A15 Nb3Ge in Pm-3n | OFR2 | longitudinal speed of sound: 5.57 km/s | transverse speed of sound: 2.66 km/s | Debye temperature: 347 K; vs experiment: longitudinal speed of sound 5.78 km/s (300 K), transverse speed of sound 2.9 km/s (300 K), Debye temperature 302 K (calorimetric, low-temperature specific heat)
fcc Ca in Fm-3m | DFT-r2SCAN | longitudinal speed of sound: 4.40 km/s | transverse speed of sound: 2.43 km/s | Debye temperature: 220 K; vs experiment: longitudinal speed of sound 4.39 km/s, transverse speed of sound 2210 m/s (α (Cu type, fcc)), Debye temperature 230 K (compiled low-temperature limit)
SnCdP2 chalcopyrite | SCAN | longitudinal speed of sound: 4.76 km/s | transverse speed of sound: 2.59 km/s | Debye temperature: 290 K; vs experiment: Debye temperature 264 K (chalcopyrite)
Ag | OFR2 | longitudinal speed of sound: 3.88 km/s | transverse speed of sound: 1.73 km/s | Debye temperature: 224 K; vs experiment: longitudinal speed of sound 3.7 km/s (isotropic material), transverse speed of sound 1590 m/s (from measured elastic properties), Debye temperature 210 K (calorimetric, specific heat)